First-principles data

Experiment gives Ni (Fm-3m) a volume of 10.94 Å³/atom (diffraction). PBEsol predicts that hcp Ni [P63/mmc] has a volume of 10.4 Å³ per atom. When TlBr (Pm-3m) is measured, the volume is 31.52 Å³/atom (diffraction). LDA gives CsCl-type thallium(I) bromide [Pm-3m, no. 221] a volume of 28.2 Å³ per atom. rev-vdW-DF2 gives PbWS2Se2 [P2/m, no. 10] (-0.8% uniaxial strain along [001]) a volume of 23.0 Å³ per atom. PBEsol gives SnGe3Si2N8 [Imm2, no. 44] (+1% biaxial strain in the (001) plane) a volume of 10.1 Å³ per atom. PBEsol gives PtPd3Ni2Si3 [Amm2] (+2% uniaxial strain along [001]) a volume of 13.0 Å³ per atom. PET-OMat-S (machine-learned potential) gives Cs2Cd2Cl3I3 [P-4m2, no. 115] a volume of 37.5 Å³ per atom. In experiments on BeBr2 (Ibam), the volume is 26.77 Å³/atom (diffraction). PBEsol gives BeBr2 [P3121] a volume of 24.9 Å³ per atom. MACE-MPA-0 (machine-learned potential) gives Hf4ZrN5 [R-3m] (-0.5% uniaxial strain along [11-20]) a volume of 11.8 Å³ per atom. r2SCAN+rVV10 gives cadmium tin oxide (CdSnO2) [P4mm, no. 99] a volume of 16.6 Å³ per atom. PBEsol predicts that ZrMg intermetallic [Pm-3m, no. 221] has a volume of 21.2 Å³ per atom. Stillinger-Weber (force field) gives Zn2SeTe [P3m1, no. 156] (at 4 GPa) a volume of 24.5 Å³ per atom. MACE-MPA-0+D3(BJ) (machine-learned potential) predicts that β-InSe [P63/mmc] (+0.5% biaxial strain in the (0001) plane) has a volume of 30.6 Å³ per atom. PBEsol gives strontium iron vanadium oxide (Sr2FeVO6) [P4/mmm, no. 123] a volume of 11.0 Å³ per atom. LDA predicts that sodium copper chloride (NaCuCl2) [P3m1, no. 156] has a volume of 21.8 Å³ per atom. PET-OMAD-S+D3(BJ) (machine-learned potential) predicts that hafnium zirconium oxide (Hf3ZrO8) [C2/m, no. 12] (-3% biaxial strain in the (001) plane) has a volume of 12.0 Å³ per atom. MACE-MPA-0 (machine-learned potential) predicts that strontium zinc osmium oxide (SrZnOsO4) [I4mm, no. 107] has a volume of 13.3 Å³ per atom. When Bi2O3 (P-421c) is measured, the volume is 16.88 Å³/atom (diffraction). CHGNet 0.3.0+D3(BJ) (machine-learned potential) predicts that Bi2O3 (bismuth(III) oxide) [Fd-3m, no. 227] has a volume of 17.6 Å³ per atom. PBE predicts that palladium cobalt germanide (PdCoGe2) [Pmn2_1, no. 31] has a volume of 15.1 Å³ per atom. LDA gives titanium chromium sulfide (Ti3Cr3S) [Cm, no. 8] a volume of 13.2 Å³ per atom. PBE+U predicts that Na3LiCr2O6 [C2/m] has a volume of 10.4 Å³ per atom. PBEsol gives Hg2O [Pn-3m] a volume of 22.8 Å³ per atom. CHGNet 0.3.0 (machine-learned potential) gives copper nickel oxide (CuNi2O3) [P-3m1, no. 164] a volume of 9.5 Å³ per atom. MACE-MPA-0 (machine-learned potential) predicts that vanadium tantalum oxide (VTaO4) [Cmmm, no. 65] has a volume of 11.6 Å³ per atom. PBEsol+U predicts that hafnium zirconium titanium sulfide (HfZr2TiS8) [I-42m, no. 121] has a volume of 19.9 Å³ per atom.